- Ba$_2$Lu$_2$S$_5$ in Amm2, #38: r²SCAN+rVV10 average volume per atom 27 Å^3/atom
- YPtSi in Pnma, no spin: DFT (PBE) average volume per atom 19 Å^3/atom
- AgAu$_2$I$_3$ in Cmc2$_1$, #36: r²SCAN+rVV10 average volume per atom 33 Å^3/atom
- Ca$_{12}$Pt$_2$Cd$_3$ in I4/mmm, #139: r2SCAN meta-GGA average volume per atom 32 Å^3/atom
- MnNiGe in F$\bar{4}$3m, #216: r2SCAN meta-GGA average volume per atom 14 Å^3/atom
- BaSrAuBi in F$\bar{4}$3m, #216: r²SCAN+rVV10 average volume per atom 33 Å^3/atom
- BaPt in Cmcm: DFT (PBE) average volume per atom 30 Å^3/atom [lab value: BaPt (P63/mmc): volume = 30.01 Å³/atom (293 K, diffraction)]
- NH$_4$PCl$_4$ in P2$_1$, #4: PBE+D3 average volume per atom 18 Å^3/atom
- orthorhombic AgF$_2$: r2SCAN meta-GGA average volume per atom 14 Å^3/atom [lab value: volume = 13.80 Å³/atom (diffraction)]
- UOSe in P4/nmm, #129: r²SCAN+rVV10 average volume per atom 18 Å^3/atom [lab value: volume = 17.61 Å³/atom (100 K, diffraction)]
- Y$_2$Ni$_{11}$Al$_6$ in R$\bar{3}$m, #166: r2SCAN meta-GGA average volume per atom 13 Å^3/atom
- PuMo$_2$O$_7$ in Cmc2$_1$, #36: r2SCAN meta-GGA average volume per atom 13 Å^3/atom